First-principles data

Compound & Symmetry & System & measured & Theory & Result \\
\hline
YZrN2 & R-3m & - & - & DFT-r2SCAN & energy of formation -1.97 eV per atom \\
Mg2HgZnSe4 & I-42m & - & - & r2SCAN+rVV10 & energy of formation -0.98 eV per atom \\
hexagonal Li2O2 & P63/mmc, no. 194 & - & - & DFT-r2SCAN & shear modulus 57 GPa; Young's modulus 139 GPa \\
Ca3ZrTi2Si3O15 & C2/c, no. 15 & - & - & PBE0, of the electrons alone, at long wavelengths & refractive index 1.887; birefringence 0.134 \\
Ba3PbTe4 & Pmmm, no. 47 & - & - & r2SCAN+rVV10 & calculated band gap 1.86 eV \\
TaMo2Si6 & I4/mmm, no. 139 & (112) surface plane & - & DFT-r2SCAN & work function 4.10 eV \\
Bi6IrO12 & R-3 & - & - & DFT-r2SCAN & free path beyond which half of the heat is carried at 300 K by the Boltzmann equation in r2SCAN 15.7 nm; share of the heat-carrying phonons' scattering that is by four-phonon collisions at 300 K by the Boltzmann equation in r2SCAN 13.4 % \\
CuBS2 & P-4m2, no. 115 & - & CuBS2 (I-42d): optical gap 3.61 eV (at an unstated temperature, by diffuse reflectance, on a powder) & DFT-HSE06 & calculated least direct gap 1.90 eV \\